Simulation summary

zinc-blende ZnS in F-43m, +0.75% uniaxial strain along [111]; MACE-MPA-0 (machine-learned potential); average volume per atom 20 Å^3/atom [measured: unstrained ZnS (F-43m): volume 19.78 Å³/atom (diffraction)]
ordered GeS0.5Se0.25Te0.25 in Cm, no. 8, uniaxial strain ∥ [001]: +1.5%; PET-OMAD-S (machine-learned potential); average volume per atom 22 Å^3/atom
Mg2SSe in P-4m2, +1% biaxial strain in the (001) plane; PBEsol; εzz (z normal to the (001) plane) -1.500 %
GaTe in P63/mmc, on the lattice of GaSe; PBE+D3(BJ); DOS near EF (about ±0.2 eV) 0.059 states/eV per atom